Computed values

Q: What does HSE06 hybrid DFT give for Ag2CdSiTeS3 (Cm)?
A: The calculated least direct gap is 1.71 eV.

As measured, Ta2O5 (Amm2) has a band gap of 4.0 eV (powder, diffuse reflectance).
Task: estimate the HSE06 hybrid DFT result for B-Ta2O5.
Answer: calculated least direct gap 4.94 eV

Experimentally, Pb3O4 (P42/mbc) has a density of 9.1 g/cm³ (298 K). Experimentally, Pb3O4 (red lead, P42/mbc) has a band gap of 2.14 eV.
Task: estimate the HSE06 hybrid DFT result for orthorhombic Pb3O4 (Pbam, no. 55).
Answer: calculated least direct gap 2.65 eV, calculated band gap with spin-orbit coupling 2.00 eV, density 9.31 g/cm³ and energy above competing phases 54 meV/atom

Q: What does HSE06 hybrid DFT give for monoclinic Ga(SeH)Se (Cc, no. 9)?
A: The calculated least direct gap is 2.87 eV and the calculated band gap with spin-orbit coupling is 2.80 eV.

Q: What does HSE06 hybrid DFT give for tetragonal Cu2FeI4 (I-4, no. 82)?
A: The calculated least direct gap is 2.60 eV.

Q: What does HSE06 hybrid DFT give for orthorhombic ZrSn3O8 (Cmmm, no. 65)?
A: The calculated least direct gap is 3.78 eV and the calculated band gap with spin-orbit coupling is 3.79 eV.

As measured, AgGaTe2 (I-42d) has a band gap of 1.15 eV.
Q: What does HSE06 hybrid DFT give for orthorhombic AgGaTe2 (Pna2_1, no. 33)?
A: The calculated least direct gap is 1.35 eV.

Q: What does HSE06 hybrid DFT give for AlAsI4Br2 (P-1)?
A: The calculated least direct gap is 2.77 eV and the calculated band gap with spin-orbit coupling is 2.60 eV.

Q: What does r2SCAN meta-GGA give for orthorhombic LaVO4 (Pbcn, no. 60)?
A: The calculated least direct gap is 3.48 eV.

Q: What does HSE06 hybrid DFT give for cubic Er3Au3Sb4 (I-43d, no. 220) (remark: 4f levels left out)?
A: The calculated least direct gap is 1.16 eV.

Task: estimate the HSE06 hybrid DFT result for rhombohedral Zn3(IO6)(IO3) (R3, no. 146).
Answer: calculated least direct gap 3.01 eV and calculated band gap with spin-orbit coupling 2.92 eV

Q: What does HSE06 hybrid DFT give for orthorhombic KNaGa2O4 (C222_1, no. 20)?
A: The calculated least direct gap is 4.56 eV, the calculated band gap with spin-orbit coupling is 4.56 eV, the density is 3.75 g/cm³ and the energy above competing phases is 35 meV/atom.

Q: What does r2SCAN meta-GGA give for Sr5O4Te (I-4)?
A: The calculated least direct gap is 2.44 eV.

Task: estimate the HSE06 hybrid DFT result for LiSr2IrO6 (I4/m).
Answer: calculated least direct gap 0.59 eV

As measured, MgTe (F-43m) has a band gap of 3.5 eV (quoted in the Experimental column of Table 1). As measured, MgTe (zincblende, F-43m) has a band gap of 3.4 eV (direct, low temperature).
Q: What does HSE06 hybrid DFT give for MgTe (Pm-3n)?
A: The calculated least direct gap is 3.01 eV and the calculated band gap with spin-orbit coupling is 2.89 eV.

Q: What does HSE06 hybrid DFT give for orthorhombic K2ZnO2 (Ibam, no. 72)?
A: The calculated least direct gap is 3.72 eV.

Task: estimate the HSE06+D3 result for rhombohedral Li2Cd2S3 (R-3m, no. 166).
Answer: calculated least direct gap 3.06 eV, calculated band gap with spin-orbit coupling 2.87 eV, density 4.64 g/cm³ and energy above competing phases 33 meV/atom

Q: What does HSE06 hybrid DFT give for MoTeSe (P-3m1)?
A: The calculated least direct gap is 1.65 eV.

Q: What does HSE06 hybrid DFT give for orthorhombic Cs2Cd3TeS3 (Pna2_1, no. 33)?
A: The calculated least direct gap is 2.84 eV and the calculated band gap with spin-orbit coupling is 2.70 eV.

Task: estimate the HSE06 hybrid DFT result for triclinic Cs6Tl2YTe4F23 (P-1, no. 2).
Answer: calculated least direct gap 2.67 eV

Task: estimate the r2SCAN+rVV10 result for rhombohedral LiCrTe2 (R-3m, no. 166).
Answer: calculated least direct gap 1.11 eV

Q: What does r2SCAN+U+rVV10 give for FeAs2O4 (P42/mbc)?
A: The calculated least direct gap is 2.22 eV.

Q: What does HSE06 hybrid DFT give for orthorhombic SrIn2S4 (Cccm, no. 66)?
A: The calculated least direct gap is 3.30 eV.

Task: estimate the HSE06 hybrid DFT result for rhombohedral CsBe2ScAl6V2O18 (R-3m, no. 166).
Answer: calculated least direct gap 4.95 eV

Q: What does r2SCAN meta-GGA give for InNbO4 (P2/c)?
A: The calculated least direct gap is 3.88 eV.

Task: estimate the HSE06 hybrid DFT result for CaMgMo6Se8 (P-1).
Answer: calculated least direct gap 1.92 eV and calculated band gap with spin-orbit coupling 1.80 eV

Task: estimate the HSE06 hybrid DFT result for cubic NaBa4B3N6 (Im-3m, no. 229).
Answer: calculated least direct gap 3.73 eV and calculated band gap with spin-orbit coupling 3.12 eV

Task: estimate the HSE06 hybrid DFT result for rhombohedral Sr4RuO6 (R-3c, no. 167).
Answer: calculated least direct gap 1.94 eV

Task: estimate the HSE06 hybrid DFT result for WAsS (R-3m).
Answer: calculated least direct gap 1.22 eV and calculated band gap with spin-orbit coupling 0.64 eV

Measurements on TiCl2 (P-3m1) find a density of 3.13 g/cm³ (298 K).
Task: estimate the HSE06+D3 result for hexagonal TiCl2 (P6_3/mmc, no. 194).
Answer: calculated least direct gap 1.52 eV, density 3.34 g/cm³ and energy above competing phases 82 meV/atom

Task: estimate the HSE06 hybrid DFT result for monoclinic Mg7Zn8AlOF31 (Cm, no. 8).
Answer: calculated least direct gap 5.47 eV

Task: estimate the HSE06 hybrid DFT result for monoclinic CsKSi2 (C2/c, no. 15).
Answer: calculated least direct gap 2.01 eV and calculated band gap with spin-orbit coupling 1.80 eV